First-principles data

crystal & symmetry & case & theory & remark & result & measured \\
\hline
wurtzite ZnS & - & -1.5% (0001) biaxial strain & Stillinger-Weber (force field) & - & energy relative to the unstrained structure 3.491 meV per atom; mean in-plane stress (negative in compression) -2.075 GPa & - \\
BiVSe4 & P-6m2 & - & PBE+D3(BJ) & - & mean atomic volume 23.1 Å³ per atom & - \\
RbGdMo2O8 & C2/c & - & PBE+U & - & unit-cell edge length a 10.89 Å; lattice parameter b 10.52 Å; unit-cell edge length c 7.887 Å; lattice angle β of the conventional cell 131.1 ° & - \\
HfSSe & P3m1 & +0.5% biaxial strain in the (0001) plane & GW (G₀W₀@LDA) & - & computed bandgap energy 1.21 eV & - \\
orthorhombic Zn4Te2SSe & Amm2 & under 2 GPa pressure & TASK & - & computed minimum vertical band gap 2.283 eV & - \\
orthorhombic ZrHf3Se8 & Amm2 & - & SevenNet-0 (machine-learned potential) & - & mean atomic volume 23.6 Å³ per atom & - \\
rhombohedral Bi2Se3 & R-3m & +2% (0001) biaxial strain & PBE0 & - & computed bandgap energy 0.96 eV & unstrained Bi2Se3 (tetradymite, R-3m): band gap = 0.27 eV (298 K) \\
orthorhombic PtBeSe3 & Cmcm & under 4 GPa pressure & PBE & - & ρ_calc 7.292 g/cm^3; average nearest-neighbor distance ⟨d_NN⟩ 2.281 Å; first-shell ⟨d⟩ at the Se site 2.255 Å & - \\
tetragonal NbTiO4 & P-4m2 & under 5 GPa pressure & PBE & - & mean atomic volume 10.2 Å³ per atom & - \\
ZrTa2 & Fmmm & - & PET-OMAD-S (machine-learned potential) & - & B_0 135 GPa & - \\
columbite Nb2CaO6 & - & +1.5% (001) biaxial strain & LDA & doubtful & conduction-band effective mass 8.36 m0 & - \\
LaPd5 & P6/mmm & on the lattice of LaCo5 & RPBE & - & computed bandgap energy 0.00 eV & - \\
orthorhombic Zn3HgTe4 & Amm2 & uniaxial [010] strain of -3%, laterally clamped & PBEsol & - & hole conductivity effective mass (directional harmonic mean) 0.140 m0; energy relative to the unstrained structure 7.270 meV per atom; σ (uniaxial, tension positive) -2.586 GPa & - \\
monoclinic SnZrSi2O8 & Pm & - & SevenNet-l3i5 (machine-learned potential) & - & mean atomic volume 17.6 Å³ per atom & - \\
hcp Co & - & - & LDA & - & mean atomic volume 10.0 Å³ per atom & volume = 11.07 Å³/atom (diffraction) \\
monoclinic NiPt7Ge2Si6 & Pm & - & r2SCAN+rVV10 & - & computed bandgap energy 0.00 eV & - \\
tetragonal CrBaSb2 & I4/mmm & - & PET-OMat-S (machine-learned potential) & not the ground state & E_f -0.38 eV per atom & - \\
stannite ZnCu2GeTe4 & - & uniaxial [001] strain of -1.5% & PBEsol & without LO-TO splitting & highest Γ-point phonon frequency 221 1/cm & - \\
tetragonal WGeSi & I4mm & under 12 GPa pressure & PET-OMat-S (machine-learned potential) & without LO-TO splitting & highest Γ-point phonon frequency 380 1/cm & - \\
monoclinic Ni2BaGeAs & C2/m & - & PBEsol & - & smallest first-neighbour distance of barium 3.277 Å; longest Ba–neighbour distance in the first coordination sphere 3.813 Å & - \\
monoclinic GeSi2O6 & C2 & -1% (001) biaxial strain & r2SCAN & - & mean atomic volume 12.7 Å³ per atom & - \\
K2ClBr & R-3m & -1% biaxial strain in the (0001) plane & PBE0@PBE & - & computed bandgap energy 6.61 eV & - \\
hexagonal Na3Sb & P63/mmc & - & LDA & - & mean atomic volume 27.4 Å³ per atom & volume = 29.48 Å³/atom (diffraction) \\
trigonal WTaN2 & P3m1 & - & PBE & - & unit-cell edge length a 3.064 Å; unit-cell edge length c 6.202 Å; ρ_calc 12.94 g/cm^3; average nearest-neighbor distance ⟨d_NN⟩ 1.978 Å; smallest first-neighbour distance of tungsten 1.963 Å; longest W–neighbour distance in the first coordination sphere 2.101 Å & - \\
orthorhombic MoWSe4 & Pmma & - & HSE06@PBE & - & computed bandgap energy 1.20 eV & Mo0.5W0.5Se2 (monolayer, P63/mmc): optical gap = 1.63 eV (monolayer, 12 K, photoluminescence) \\
trigonal ZrPCl & P3m1 & -1.2% (0001) biaxial strain & HSE06 & - & computed bandgap energy 2.37 eV & - \\
trigonal Al2NbTi3C2 & P-3m1 & P-3m1-ordered, unlike-pair fraction 0% & PBE & doubtful: it includes the strain energy of another functional's geometry & ΔE vs. P3m1 order 11.36 meV per atom & - \\
trigonal Bi2Mg2Ca & P-3m1 & - & PBEsol & without LO-TO splitting & highest Γ-point phonon frequency 234 1/cm & - \\
tetragonal AlYO3 & I4/mcm & under 2 GPa pressure & WC & - & mean atomic volume 10.0 Å³ per atom & AlYO3 (P63/mmc) at ambient pressure: volume = 12.34 Å³/atom (diffraction) \\
trigonal H2CdO2 & P-3m1 & - & HSE06 & - & computed bandgap energy 3.31 eV & H2CdO2 (P-3m1): band gap = 4.45 eV (nanostructure, 40 nm, optical absorption) \\
monoclinic Ge3Si3N8 & Cc & - & PBE & - & unit-cell edge length a 8.079 Å; lattice parameter b 13.93 Å; unit-cell edge length c 5.825 Å; ρ_calc 4.196 g/cm^3; average nearest-neighbor distance ⟨d_NN⟩ 1.766 Å; lattice angle β of the conventional cell 90.63 ° & - \\
monoclinic CrCuO2 & C2/m & +1% biaxial strain in (001), no Poisson relaxation & mBJ & doubtful: the k-points may have missed a band edge, or a crossing of bands & conduction-band effective mass 2.42 m0 & - \\